Calculated properties

We ran GGA-PBEsol on RhIrW$_{6}$ (Pm$\bar{3}$) and found that its computed E$_{gap}$ is 0.00 eV. We ran HSE on UB$_{12}$ (Fm$\bar{3}$m) and found that its computed E$_{gap}$ is 0.00 eV. In the lab, it shows a band gap of 0 eV (a metal, no gap). When GaAlCo$_{4}$La$_{4}$ (C2) (cell parameters taken from La$_{4}$Ru$_{4}$AlGa) is calculated with HSEsol, the computed E$_{gap}$ is 0.00 eV. When Zn$_{4}$Ru$_{2}$Y$_{3}$ (C2/m) (biaxially strained by +2% in the (001) plane) is calculated with r2SCAN+D3(BJ)+SOC, the computed E$_{gap}$ is 0.00 eV. We ran HSE on PbSnTe2 (Pmm2) (remark: doubtful: the cells may differ in a second way, such as a distortion that only some of them made, so their differences needn't come from the stated change) and found that its computed E$_{gap}$ is 0.54 eV. We ran PBE0 on La$_{8}$As$_{4}$Sb$_{3}$P (I4/mmm) (+4.5% strain along the [001] axis, no transverse cell relaxation) and found that its computed E$_{gap}$ is 0.35 eV. We ran HSE on In$_{5}$BP$_{4}$Sb$_{2}$ (Cm) and found that its computed E$_{gap}$ is 0.00 eV. We ran EV93 on NiZnO$_{2}$ (Pmmm) and found that its computed E$_{gap}$ is 1.17 eV. We ran PBEsol+SOC on MgCu2-type Ni$_{2}$Pu and found that its computed E$_{gap}$ is 0.00 eV. We ran r2SCAN+rVV10 on Ti$_{2}$NbSSe$_{5}$ (P3m1) (biaxially strained by +1% in the (0001) plane) and found that its computed E$_{gap}$ is 0.00 eV. We ran DD-RSH-CAM on ZrSeS$_{4}$ (P2/m) and found that its computed E$_{gap}$ is 1.33 eV. We ran GGA-PBEsol on Ba2SiS4 (Ama2) and found that its computed E$_{gap}$ is 2.99 eV.